Computed values

[DFT-LDA] NbSi2C3 (space group P3m1), (11-20) surface, 7.9 Å film: work function φ = 4.30 eV
[r2SCAN+D3(BJ)] anatase IrO2(1 1 0) surface, 6.8 Å thick: work function φ = 5.81 eV
[GGA-PBE] Pt3S2Se4(0 1 0) surface (space group C2/m, no. 12), 22.2 Å thick: work function φ = 5.07 eV
[AM05] TiMoN2(10-10) surface (space group P-3m1, no. 164), 7.4 Å thick: work function φ = 3.91 eV
[GGA-PBEsol] TaWN2(11-20) surface (space group P3m1, no. 156), 9.1 Å thick: work function φ = 4.24 eV
[GGA-PBE] ordered CoGe0.5Si0.5(0 0 1) surface (space group P2_1, no. 4), 13.4 Å thick: work function φ = 4.34 eV
[PW91] CoRuAl2 (space group P4/mmm), (110) surface, 8.2 Å film: work function φ = 4.63 eV
[r2SCAN+rVV10] Fe3CoPdNi (space group Amm2), (010) surface, 3.7 Å film: work function φ = 4.53 eV
[GGA-PBEsol] FeB4 (space group Pnnm), (010) surface, 5.3 Å film (remark: doubtful): work function φ = 5.95 eV
[GGA-PBE] ordered Ta0.5Nb0.5P(0 1 0) surface (space group Imm2, no. 44), 5.0 Å thick: work function φ = 4.65 eV
[r²SCAN] LiCoAs (space group P4/nmm), (001) surface, 12.3 Å film: work function φ = 2.92 eV
[GGA-PBE] fluorite-type AuGa2(1 1 1) surface, 7.0 Å thick: work function φ = 4.19 eV
[GGA-PBEsol] TaP (space group P-6m2), (11-20) surface, 8.2 Å film: work function φ = 4.25 eV
[DFT-LDA] CrFeTe2(11-20) surface (space group P-3m1, no. 164), 6.0 Å thick: work function φ = 4.44 eV
[DFT-LDA] orthorhombic WTe2, 2D form, 1 ML: work function φ = 4.57 eV [measured: WTe2 (Pmn21): work function 4.9 eV ((001) face, laser ARPES)]
[r²SCAN] 2H-TaS2 (space group P6_3/mmc, no. 194), 2D form, 4 layers thick: work function φ = 6.07 eV [measured: TaS2 (P63/mmc): work function 5.6 eV]
[DFT-LDA] TiSnS4 (space group C2/m), sheet, 1 layer: work function φ = 6.48 eV
[WC] HfSiTe(1 0 0) surface (space group P4/nmm, no. 129), 7.3 Å thick: work function φ = 4.35 eV
[MS2] Sn3H, 2D form, H → Cl in the outermost H layer: work function φ = 6.22 eV
[DFT-LDA] CuAuTe(0 1 0) surface (space group Cmcm, no. 63), 13.3 Å thick: work function φ = 4.39 eV
[GGA-PBE] delafossite PdCoO2(11-20) surface, 8.6 Å thick: work function φ = 4.70 eV [measured: PdCoO2 (R-3m): work function 7.8 eV (single crystal, (0001) face, scanning tunnelling microscopy)]
[DFT-LDA] YTaC2(10-10) surface (space group R-3m, no. 166), 4.7 Å thick: work function φ = 4.17 eV
[GGA-PBE] Ni2AuSn (space group Cmcm), (001) surface, 4.3 Å film: work function φ = 4.63 eV
[DFT-LDA] Ag3In(10-10) surface (space group P-3m1, no. 164), 5.2 Å thick: work function φ = 4.61 eV
[GGA-PBE] fcc Ni(0 0 1) surface, 5.3 Å thick: work function φ = 4.88 eV [measured: work function 5.22 eV ((001) face)]
[GGA-PBE] ordered Sc0.5Al0.5N(11-20) surface (space group R-3m, no. 166), 4.6 Å thick: work function φ = 3.64 eV
[GGA-PBE] TiC, (001)-oriented slab, roughly 9 Å in thickness, outermost Ti sites occupied by Hf: work function φ = 3.89 eV
[GGA-PBE] Cu3Au-type Ni3Pt(1 1 1) surface, 6.3 Å thick: work function φ = 5.15 eV
[r²SCAN] CoAuSe4(0 1 0) surface (space group P2_1/c, no. 14), 12.0 Å thick (remark: doubtful): work function φ = 5.25 eV
[r²SCAN] HfNbW2C3(11-20) surface (space group R3m, no. 160), 7.9 Å thick: work function φ = 3.66 eV
[r²SCAN] AlWMo(1 0 0) surface (space group I4mm, no. 107), 6.5 Å thick: work function φ = 3.91 eV
[GGA-PBEsol] Ni2Cu3(0 0 1) surface (space group Immm, no. 71), 19.0 Å thick: work function φ = 4.10 eV